rhombohedral lanthanum palladium silicide LaPd2Si (space group R-3m, No. 166), lattice parameters set to LaPd2Ga values
functional: GGA-PBEsol
electronic density of states near the Fermi level (within about 0.2 eV): 0.597 states/eV per atom
average Fermi velocity: 5.065 10⁵ m/s

tetragonal intermetallic TiPt4Al3 (space group P4/mmm, No. 123), lattice parameters set to TiRh4Al3 values
functional: HSE06 hybrid DFT
electronic density of states near the Fermi level (within about 0.2 eV): 0.365 states/eV per atom

Mg4Zn3CdIn4 (space group P-43m)
functional: GGA-PBEsol
heat of formation: -0.04 eV atom⁻¹

tetragonal In2NiPdZn2Zr2 (space group P-4m2, No. 115)
functional: GGA-PBEsol
heat of formation: -0.41 eV atom⁻¹

tetragonal intermetallic Sr4Sc4In3Ga (space group I4mm, No. 107), +2% axial strain along [110] at fixed cross-section
functional: optB88-vdW
theoretical energy gap: 0.00 eV

orthorhombic cesium cadmium sulfide Cs2CdS2 (space group Ibam, No. 72), biaxial ε_∥ = +1.6%, (010) plane
functional: MS1
theoretical energy gap: 2.76 eV

tetragonal yttrium niobium vanadium silicide Y4NbV3Si4 (space group I-42m, No. 121), lattice parameters set to Sc4NbV3Si4 values
functional: r2SCAN meta-GGA
remark: without LO-TO splitting
highest optical phonon frequency at Γ: 415 cm-1

triclinic Ag4Ge2S2SeTe3 (space group P1, No. 1)
functional: PET-OMat-S (machine-learned potential)
cell volume per atom: 27.8 Å^3/atom

rhombohedral titanium nitride Ti3N2 (space group R-3c, No. 167)
functional: PBEsol+DMFT
theoretical energy gap: 0.00 eV

monoclinic potassium cadmium tin sulfide K2CdSnS4 (space group C2, No. 5), +1.6% axial strain along [010] at fixed cross-section
functional: AM05
theoretical minimum direct band gap: 2.007 eV

monoclinic Ag2Hf2NbO10P (space group C2, No. 5)
functional: GGA-PBEsol
one-third of the trace of the high-frequency dielectric tensor: 4.145
n_∞ (orientational average): 2.036

CdHg4Se3Te2 (space group Imm2)
functional: PET-OMat-S (machine-learned potential)
heat of formation: -0.24 eV atom⁻¹

tetragonal BrSbSr2 (space group I41/amd, No. 141)
functional: GGA-PBEsol
heat of formation: -1.54 eV atom⁻¹

Al2IBr (space group C2/m)
functional: r2SCAN+D3(BJ)
heat of formation: -0.57 eV atom⁻¹

trigonal S2Se4Sn3 (space group P3m1, No. 156)
functional: rVV10
elastic stiffness constant C13: 19.40 GPa
elastic stiffness constant C33: 32.81 GPa
elastic stiffness constant C44: 9.26 GPa
Poisson's ratio (Hill): 0.283

monoclinic Cd4MgSe5TeZn (space group Cm, No. 8)
functional: r2SCAN meta-GGA
cell volume per atom: 28.4 Å^3/atom

tetragonal intermetallic Mg2TiCu (space group I4/mmm, No. 139)
functional: PET-OMat-S (machine-learned potential)
elastic stiffness constant C44: 59.29 GPa
Poisson's ratio (Hill): 0.256
polycrystalline longitudinal sound velocity: 5.613 km/s
polycrystalline transverse sound velocity: 3.214 km/s
Θ_D (elastic): 407.9 K

trigonal lithium thorium bromide Li2ThBr6 (space group P-31m, No. 162)
functional: r2SCAN+D3(BJ)
cell volume per atom: 29.4 Å^3/atom

Nb3WO8 (space group Pm-3m), +2.4% uniaxial strain along [111], other dimensions held
functional: r2SCAN+SOC
electronic density of states near the Fermi level (within about 0.4 eV): 1.108 states/eV per atom
E_strained − E_unstrained: 6.235 meV atom⁻¹
stress along the uniaxial loading direction (positive for tension): 8.296 GPa

MgSc2HfO6 (space group R-3)
functional: r2SCAN meta-GGA
density: 5.344 g/cm3
mean distance to the closest neighbouring atom: 2.061 Å
lattice parameter a: 5.396 Å
unit cell dimension c: 14.37 Å
avg. NN distance at the Sc site (3 neighbors): 2.051 Å

Sr2AgAs (space group Fm-3m)
functional: HSE03
theoretical minimum direct band gap: 0.432 eV

monoclinic As2MgS6 (space group C2/m, No. 12)
functional: MACE-MPA-0 (machine-learned potential)
VRH shear modulus G: 10.63 GPa
modulus of elasticity (Hill average): 26.24 GPa
Poisson's ratio (Hill): 0.234
polycrystalline longitudinal sound velocity: 3.250 km/s
polycrystalline transverse sound velocity: 1.915 km/s
Θ_D (elastic): 221.1 K

orthorhombic KCaBr3 (potassium calcium bromide) (space group Cmcm, No. 63), biaxial ε_∥ = -1.5%, (001) plane
functional: r2SCAN meta-GGA
lowest optical phonon frequency at Γ (imaginary shown as negative): 42.51 cm-1

monoclinic intermetallic MnReIr10 (space group C2/m, No. 12)
functional: optPBE-vdW
total magnetic moment per atom: 0.18 μB per atom

SbSO (space group I4/mmm), -1% uniaxial strain along [110]
functional: r2SCAN meta-GGA
lattice parameter a: 3.808 Å
unit cell dimension c: 14.38 Å
density: 5.411 g/cm3
mean distance to the closest neighbouring atom: 2.198 Å
min. O–1NN distance: 2.270 Å
distance from oxygen to the furthest atom in its first coordination sphere: 2.270 Å

K3F2Br (space group Immm), +4.5% uniaxial strain along [100], other dimensions held
functional: r2SCAN+rVV10
E_strained − E_unstrained: 4.691 meV atom⁻¹
stress along the uniaxial loading direction (positive for tension): 1.297 GPa

C49 titanium disilicide (space group Cmcm, No. 63), uniaxial [001] strain of +3%
functional: DFT-LDA
theoretical energy gap: 0.00 eV
measured: unstrained TiSi2 (C49, Cmcm): band gap = 0 eV (metallic, no gap)

Nb4Mo (space group I4/m)
functional: GGA-PBEsol
basal-plane ρλ: 5.698 10⁻¹⁶ Ω m²
ρ × λ parallel to the c axis: 4.492 10⁻¹⁶ Ω m²
Poisson's ratio (Hill): 0.403
polycrystalline longitudinal sound velocity: 5.269 km/s
polycrystalline transverse sound velocity: 2.124 km/s
Θ_D (elastic): 278.4 K

rhombohedral Cd2O6PY (space group R-3, No. 148)
functional: vdW-DF-cx
heat of formation: -2.27 eV atom⁻¹

2H-tungsten disulfide (space group P63/mmc, No. 194), applied [0001]–[1-100] shear of +2.25%
functional: r2SCAN+D3(BJ)
remark: without LO-TO splitting
highest optical phonon frequency at Γ: 445 cm-1
measured: unstrained WS2 (P63/mmc): highest zone-centre phonon = 438.3 cm⁻¹ (powder, 300 K, infrared reflectance)

rock-salt barium oxide
functional: r2SCAN meta-GGA
theoretical energy gap: 2.37 eV
measured: band gap = 4.2 eV (single crystal)

CuV2O6 (space group P-1), +0.5% uniaxial strain along [001]
functional: GGA-PBEsol
lowest optical phonon frequency at Γ (imaginary shown as negative): 98.67 cm-1